First-principles data

[GW (G₀W₀@PBEsol)] Nb2O5 in P2/m: calculated band gap = 2.9 eV [measured: band gap = 3.1 eV (monoclinic, powder, diffuse reflectance spectroscopy)]
[SevenNet-0 (machine-learned potential)] orthorhombic VMnO4 in Cmmm: lowest optical-branch frequency at the BZ center (negative for an imaginary mode) = -200.1 1/cm
[PBEsol] ZrSn3S8, atomically thin sheet, strained -1.2% along both in-plane axes: electron affinity = 5.9 eV
[AM05] rhombohedral CoCu3 in R-3m: calculated band gap = 0.0 eV
[vdW-DF] orthorhombic Si2N2O in Cmc21: formation energy from the elements = -1.6 eV/atom [measured: formation enthalpy = -888 kJ/mol (powder, 298.15 K, Knudsen-cell mass spectrometry)]
[revPBE] tetragonal TiMoN in I41md: electronic DOS in a window of about ±0.2 eV centered on the Fermi energy = 0.817 states/eV per atom
[r2SCAN] cubic WFe2Al in Fm-3m (remark: not the ground state): average volume per atom = 12 Å^3/atom
[r2SCAN] triclinic Si2GeN4 in P1, +1% [010] uniaxial strain, lateral dimensions fixed: lowest optical-branch frequency at the BZ center (negative for an imaginary mode) = 153.3 1/cm, direction-averaged optical dielectric constant = 4.274, orientationally averaged refractive index in the long-wavelength limit = 2.067
[rev-vdW-DF2] rhombohedral SnGeSTe in R3m, under +1.12% shear between [1-100] and [0001]: average electron effective mass = 0.22 m0
[PET-OMat-S (machine-learned potential)] trigonal MnPtCu in P3m1 (remark: not the ground state): stiffness matrix element C44 = 49.23 GPa, Poisson's ratio (Voigt–Reuss–Hill average) = 0.328, polycrystalline P-wave velocity = 4.033 km s⁻¹, polycrystalline shear wave velocity = 2.040 km s⁻¹, elastic Debye temperature θD = 281.9 K
[PBE] rhombohedral GaAlN2 in R3m: calculated smallest direct gap = 2.523 eV
[PBEsol] tetragonal Sr2HfSnO6 in P4/m: ρ = 7.051 g/cm3, average nearest-neighbor distance = 2.168 Å, unit cell dimension a = 5.692 Å, c = 4.132 Å, ⟨d⟩ from the Sn site to its 6 NNs = 2.057 Å
[r2SCAN] tetragonal ZrTi3NbN5 in I4mm, (001)-plane biaxial strain: -3%: electronic DOS in a window of about ±0.2 eV centered on the Fermi energy = 0.319 states/eV per atom, strain energy = 41.94 meV per atom, average in-plane stress (tensile positive) = -23.61 GPa
[WC] trigonal In2AlSb3 in P3m1, +1% axial strain in the [11-20] direction: calculated smallest direct gap = 0.288 eV
[PET-OMat-S (machine-learned potential)] tetragonal GeSiO4 in P-421m, (001)-plane biaxial strain: +1.2%: strain energy = 2.696 meV per atom, average in-plane stress (tensile positive) = 3.947 GPa
[PBE] CdF2, atomically thin sheet, uniaxially strained by +3.2% along a shortest lattice vector: ionisation energy = 8.7 eV